First-principles data

We ran PBEsol on bcc Ca and found that its theoretical density is 1.648 g/cm³, its mean NN distance is 3.743 Å, its lattice parameter a is 4.323 Å and its minimum nearest-neighbour distance for Ca is 3.743 Å. Measurements on it find a density of 1.52 g/cm³ (bcc, 753 K) and a = 4.48 Å (β, bcc, above 443 C). We ran PBEsol on HfNbCN (P3m1, No. 156) and found that its theoretical density is 10.99 g/cm³, its mean NN distance is 2.221 Å, its lattice parameter a is 3.103 Å, its unit-cell edge length c is 5.389 Å and its avg. NN distance at the Hf site (6 neighbors) is 2.264 Å. We ran PBEsol on CoNiSi4 (P4/mmm, No. 123) and found that its theoretical density is 5.034 g/cm³, its mean NN distance is 2.301 Å, its avg. distance from Co to its 8 NNs is 2.297 Å and its avg. distance from Ni to its 8 NNs is 2.322 Å. When Pb2MgSe2Te (I4/mmm) is calculated with r2SCAN, the theoretical density is 7.059 g/cm³, the mean NN distance is 2.920 Å, the lattice parameter a is 4.323 Å, the unit-cell edge length c is 18.23 Å and the avg. NN distance at the Mg site (6 neighbors) is 2.962 Å. When C15 Al2La is calculated with PBEsol, the theoretical density is 4.893 g/cm³, the mean NN distance is 3.014 Å, the lattice parameter a is 8.060 Å and the avg. NN distance at the Al site (6 neighbors) is 2.850 Å. In the lab, Al2La (Fd-3m) shows a density of 4.74 g/cm³ (X-ray density) and a = 8.16 Å (C15 (Cu2Mg type)). We ran PBEsol on NbIn3 (Fm-3m, No. 225) and found that its theoretical density is 8.378 g/cm³, its mean NN distance is 3.042 Å, its lattice parameter a is 7.025 Å, its avg. distance from Nb to its 8 NNs is 3.042 Å and its avg. distance from In to its 8 NNs is 3.042 Å. We ran PBEsol on Nb2CSn MAX phase (P63/mmc) and found that its theoretical density is 8.446 g/cm³, its mean NN distance is 2.380 Å, its lattice parameter a is 3.233 Å, its unit-cell edge length c is 13.75 Å and its avg. NN distance at the Sn site (6 neighbors) is 2.963 Å. Measurements on it find a density of 8.4 g/cm³ (theoretical density from lattice parameters) and a = 3.24, c = 13.8 Å (MAX phase). When Os (P63/mmc) is calculated with PBEsol, the theoretical density is 22.71 g/cm³, the mean NN distance is 2.670 Å, the lattice parameter a is 2.730 Å, the unit-cell edge length c is 4.310 Å and the avg. NN distance at the Os site (12 neighbors) is 2.700 Å. Experiment gives it a density of 22.48 g/cm³ (directly measured) and a = 2.734, c = 4.32 Å (299 K). When AgBaAs (P-6m2, No. 187) is calculated with PBEsol, the theoretical density is 6.604 g/cm³, the mean NN distance is 2.895 Å, the lattice parameter a is 4.524 Å, the unit-cell edge length c is 4.540 Å and the avg. NN distance at the Ag site (3 neighbors) is 2.612 Å. We ran PBEsol on rock-salt InN and found that its theoretical density is 8.509 g/cm³, its mean NN distance is 2.325 Å, its lattice parameter a is 4.650 Å and its avg. NN distance at the N site (6 neighbors) is 2.325 Å. In experiments on InN (wurtzite, P63mc), the density is 6810 kg/m³ (300 K). When Hf3AlB8 (P6/mmm) is calculated with PBEsol, the theoretical density is 9.521 g/cm³, the mean NN distance is 2.007 Å, the lattice parameter a is 6.187 Å, the unit-cell edge length c is 3.414 Å, the avg. distance from Hf to its 12 NNs is 2.475 Å and the avg. distance from Al to its 12 NNs is 2.458 Å. When K4BeAs2 (R-3m, No. 166) is calculated with PBEsol, the theoretical density is 2.228 g/cm³, the mean NN distance is 2.800 Å, the lattice parameter a is 5.623 Å, the unit-cell edge length c is 25.74 Å and the first-shell ⟨d⟩ at the As site is 2.077 Å. In the lab, K4BeAs2 (R-3m) shows a = 5.681, c = 25.8 Å (diffraction). We ran PBEsol on MoGe (P-6m2, No. 187) and found that its theoretical density is 9.002 g/cm³, its mean NN distance is 2.559 Å, its lattice parameter a is 3.168 Å, its unit-cell edge length c is 3.578 Å and its avg. NN distance at the Ge site (6 neighbors) is 2.559 Å. We ran PBEsol on ScGaAl2N4 (R3m, No. 160) and found that its theoretical density is 5.007 g/cm³, its mean NN distance is 2.084 Å, its lattice parameter a is 2.982 Å, its unit-cell edge length c is 29.03 Å and its avg. NN distance at the Ga site (6 neighbors) is 2.110 Å. When Ir (+2.4% uniaxial strain along [001]) is calculated with PBEsol, the theoretical density is 22.47 g/cm³, the mean NN distance is 2.691 Å, the minimum first-shell distance around Ir is 2.691 Å, the longest center-to-vertex distance in the Ir coordination polyhedron is 2.733 Å and the mean transverse normal strain is -0.630 %. In experiments on unstrained Ir (fcc, Fm-3m), the density is 22.5 g/cm³ (293 K). We ran PBEsol on In4P3As (P-43m, No. 215) and found that its theoretical density is 4.991 g/cm³, its mean NN distance is 2.561 Å, its lattice parameter a is 5.931 Å and its avg. NN distance at the As site (4 neighbors) is 2.610 Å. When Sr3CaTe4 (Pm-3m, No. 221) is calculated with PBEsol, the theoretical density is 4.835 g/cm³, the mean NN distance is 3.268 Å, the lattice parameter a is 6.537 Å, the avg. distance from Sr to its 6 NNs is 3.268 Å and the avg. distance from Ca to its 6 NNs is 3.268 Å. We ran PBEsol on Mg3STe2 (I-4m2, No. 119) and found that its theoretical density is 3.406 g/cm³, its mean NN distance is 2.633 Å, its lattice parameter a is 4.402 Å, its unit-cell edge length c is 18.13 Å and its avg. NN distance at the Mg site (4 neighbors) is 2.676 Å. When Sr2PBr (R-3m, No. 166) is calculated with PBEsol, the theoretical density is 3.857 g/cm³, the mean NN distance is 3.059 Å, the lattice parameter a is 4.414 Å, the unit-cell edge length c is 21.91 Å and the avg. NN distance at the P site (6 neighbors) is 2.975 Å. We ran PBEsol on MoRhAl2 (P4/mmm, No. 123) and found that its theoretical density is 7.486 g/cm³, its mean NN distance is 2.635 Å, its lattice parameter a is 4.416 Å, its unit-cell edge length c is 2.876 Å and its avg. NN distance at the Mo site (12 neighbors) is 2.756 Å. When Mg4PbGe (P4/mmm, No. 123) is calculated with PBEsol, the theoretical density is 4.368 g/cm³, the mean NN distance is 2.825 Å, the avg. distance from Pb to its 8 NNs is 2.903 Å and the avg. distance from Ge to its 8 NNs is 2.809 Å. We ran PBEsol on NaCl-type NaBr and found that its theoretical density is 3.277 g/cm³, its mean NN distance is 2.965 Å, its lattice parameter a is 5.930 Å and its avg. NN distance at the Na site (6 neighbors) is 2.965 Å. Experimentally, it has a density of 3.202 g/cm³ (B1) and a = 5.977 Å (NaCl structure, 299 K). When W is calculated with PBEsol, the theoretical density is 19.45 g/cm³, the mean NN distance is 2.732 Å, the lattice parameter a is 3.154 Å and the avg. distance from W to its 8 NNs is 2.732 Å. In experiments on it, the density is 19.3 g/cm³ (bcc, wire) and a = 3.158 Å (bcc, 293 K). When Ba2NH (R-3m, No. 166) is calculated with PBEsol, the theoretical density is 5.179 g/cm³, the mean NN distance is 2.798 Å, the lattice parameter a is 3.968 Å, the unit-cell edge length c is 20.44 Å and the avg. NN distance at the Ba site (6 neighbors) is 2.859 Å. Experiment gives it a = 4.026, c = 20.493 Å (293 K, diffraction).